indium gallium aluminum arsenide InGaAlAs₃ [#186], (101̄0)-oriented surface, 10.6-Å-thick slab by PBEsol+D3(BJ) → ionization energy 4.88 eV
Y2ScInN4 [I-4m2], (100) surface, 4.8 Å film by r2SCAN → surface energy 0.96 J/m²
ordered AlAs₀.₅Sb₀.₅ [#31] by PW91 → formation energy -0.35 eV per atom
Mn-Co-Pd-Ni compound MnCoPdNi [#25], (110)-oriented surface, 8.5-Å-thick slab by PBE → density of states within about 0.2 eV of the Fermi level 0.900 states/eV per atom, spin polarisation near the Fermi level -59.64 %, largest spin moment on one atom 3.974 μB
ordered In₀.₅Ga₀.₂₅Al₀.₂₅N [#6] by HSE06 → calculated widest gap near the Fermi level 1.882 eV, calculated gap between filled and empty levels 1.882 eV
Ru-Pt compound Ru₃Pt [#44], (100)-oriented surface, 8.1-Å-thick slab by r2SCAN (remark: doubtful: it includes the strain energy of another functional's geometry) → surface energy 3.10 J/m²
cobalt sulfide Co₉S₈ [#139], sulfur-site phosphorus (4-fold site), substituted fraction x = 1/16 by LDA → density of states within about 0.4 eV of the Fermi level 0.455 states/eV per atom
C15 YIr₂, neutral hydrogen in an interstitial position, supercell of 24 atoms by LAK (remark: doubtful: the average over energy may be far from the value at the Fermi level itself, and can even change the other way) → density of states within about 0.4 eV of the Fermi level 0.645 states/eV per atom
Fe-Co-Ni compound FeCoNi [#44], (010)-oriented surface, 3.5-Å-thick slab by PBEsol → magnetic moment 1.80 μB per atom
cubic BaZrO3 [Pm-3m], Fe substituting for Zr, 14.3% Fe by LAK (remark: doubtful: the run may have ended in a false, metastable or unconverged electronic or spin state) → calculated widest gap near the Fermi level 1.373 eV, calculated gap between filled and empty levels 0.943 eV; vs measured: undoped BaZrO3 (cubic perovskite, Pm-3m): band gap 5.3 eV
lanthanum aluminum oxide LaAlO₃ [#140], aluminum-site tin, substituted fraction x = 1/8 by PBE → calculated widest gap near the Fermi level 3.517 eV, calculated gap between filled and empty levels 0.000 eV; vs measured: undoped LaAlO3 (R-3c): band gap 5.6 eV (single crystal, optical measurement)
Fe-Ni compound Fe₅Ni₂ [#12] by PBEsol → shortest distance between two atoms 2.412 Å
HfPbSi₄N₈ [#1] by r2SCAN (remark: doubtful: it includes the strain energy of another functional's geometry) → energy of mixing from PbSi2N4 and HfSi2N4 in the Cc structure 23.89 meV/atom
niobium carbide Nb₂C [#164] by PBEsol → density of states within about 0.2 eV of the Fermi level 0.483 states/eV per atom
SnGe₇Si₄ [#156] by PET-MAD-S 1.6 (machine-learned potential) → shear modulus (Hill average) 41.24 GPa, Young's modulus (Hill average) 102.8 GPa, elastic constant C11 125.5 GPa, elastic constant C12 44.51 GPa, elastic constant C13 28.39 GPa, elastic constant C33 155.5 GPa
yttrium ruthenium phosphide YRu₂P₂ [#139], (100)-oriented surface, 8.0-Å-thick slab by PBEsol → density of states within about 0.2 eV of the Fermi level 0.566 states/eV per atom
In₈PN₃As₄ [#160] by PBEsol → volume 22.6 Å³ per atom
high-temperature tetragonal NbPO₅, neutral oxygen self-interstitial, supercell of 28 atoms by HSE06@PBE → calculated widest gap near the Fermi level 4.190 eV, calculated gap between filled and empty levels 4.190 eV
lead germanide PbGe [#216], germanium-site antimony, substituted fraction x = 1/16 by PBE → density of states within about 0.4 eV of the Fermi level 0.182 states/eV per atom
sodalite-type Ca₄Al₆O₁₂S [#217], neutral vacant aluminum site, supercell of 46 atoms by PBE → mean outward shift of the defect site's first shell of neighbours 0.084 Å, largest shift of a host atom 0.561 Å
indium gallium oxide InGaO₃ [#148], (0001)-oriented surface, 14.3-Å-thick slab by PBEsol (remark: doubtful: it includes the strain energy of another functional's geometry) → surface energy 1.22 J/m²
ordered BiBr₁.₅I₁.₅ [#8] by MACE-MPA-0+D3(BJ) (machine-learned potential) (remark: without LO-TO splitting) → highest zone-center phonon 160 cm⁻¹
Ni-Cu compound Ni₂Cu₃ [#71] by PET-OMat-S (machine-learned potential) → volume 11.3 Å³ per atom
ordered In₀.₅Ga₁.₅O₃ [#146], gallium-site silicon (site 3 of 3), substituted fraction x = 1/12 by LDA (remark: doubtful: it includes the strain energy of another functional's geometry) → substitution energy -0.57 eV